{"formula": "In2SnBr2I2", "sg": "C2/m", "xc": "SevenNet-l3i5 (machine-learned potential)", "remark": "without LO-TO splitting", "ω_max(Γ) [cm-1]": 108}
{"formula": "Cs₂GeCl₅I", "sg": "I4mm", "case": "(110)-plane biaxial strain: -0.75%", "xc": "DFT (r2SCAN)", "remark": "without LO-TO splitting", "ω_max(Γ) [cm-1]": 298}
{"formula": "In₄AsSb₃", "sg": "Pmm2", "xc": "DFT-LDA", "remark": "without LO-TO splitting", "ω_max(Γ) [cm-1]": 210}
{"formula": "Co₂Pt₈ZnCd", "sg": "I4/mmm", "case": "under an applied pressure of 10 GPa", "xc": "MACE-MPA-0 (machine-learned potential)", "remark": "without LO-TO splitting", "ω_max(Γ) [cm-1]": 232}
{"formula": "Ca₂Hf₃O₈", "sg": "C2/m", "xc": "DFT (PBEsol)", "remark": "without LO-TO splitting", "ω_max(Γ) [cm-1]": 648}
{"formula": "antifluorite Li2Te", "sg": "Fm-3m", "case": "-0.5% biaxial strain in the (001) plane", "xc": "hybrid DFT (HSE06)", "remark": "without LO-TO splitting", "ω_max(Γ) [cm-1]": 306}
{"formula": "Ge₂SSeTe₂", "sg": "P3m1", "case": "same cell size and shape as Sn₂SSeTe₂", "xc": "rVV10", "remark": "without LO-TO splitting", "ω_max(Γ) [cm-1]": 214}
{"formula": "Rb₂HgBi", "sg": "Cmcm", "xc": "hybrid DFT (HSE06)", "remark": "without LO-TO splitting", "ω_max(Γ) [cm-1]": 98}
{"formula": "rubidium niobate", "sg": "R3m", "case": "same cell size and shape as KNbO₃", "xc": "hybrid DFT (HSE06)", "remark": "without LO-TO splitting", "ω_max(Γ) [cm-1]": 608}
{"formula": "In₂Al₂NP₃", "sg": "Amm2", "case": "(001)-plane biaxial strain: -3%", "xc": "MACE-MPA-0+D3(BJ) (machine-learned potential)", "remark": "without LO-TO splitting", "ω_max(Γ) [cm-1]": 595}
{"formula": "Cs2AgAs", "sg": "Cmcm", "case": "+3% biaxial strain in the (001) plane", "xc": "DFT (PBEsol)", "remark": "without LO-TO splitting", "ω_max(Γ) [cm-1]": 217}
{"formula": "scheelite-type lutetium orthovanadate", "sg": "I4₁/a", "xc": "SevenNet-l3i5 (machine-learned potential)", "remark": "without LO-TO splitting", "ω_max(Γ) [cm-1]": 802, "experiment": "highest zone-centre phonon = 830 cm⁻¹ (Raman)"}
{"formula": "In₂ZrF₆", "sg": "P3̄m1", "case": "(0001)-plane biaxial strain: -1.2%", "xc": "optB88-vdW", "remark": "without LO-TO splitting", "ω_max(Γ) [cm-1]": 556}
{"formula": "Cd₂HgS₂Se", "sg": "P1", "xc": "PET-OMAD-S (machine-learned potential)", "remark": "without LO-TO splitting", "ω_max(Γ) [cm-1]": 321}
{"formula": "ruthenium tetroxide", "sg": "I4̄2m", "case": "under an applied pressure of 6 GPa", "xc": "PET-OMat-S+D3(BJ) (machine-learned potential)", "remark": "without LO-TO splitting", "ω_max(Γ) [cm-1]": 962}
{"formula": "YInO3", "sg": "Pnma", "case": "+0.8% biaxial strain in the (010) plane", "xc": "DFT (PBEsol)", "remark": "without LO-TO splitting", "ω_max(Γ) [cm-1]": 598, "experiment": "unstrained YInO3 (P63cm): highest zone-centre phonon = 611 cm⁻¹ (powder, 295 K, Raman)"}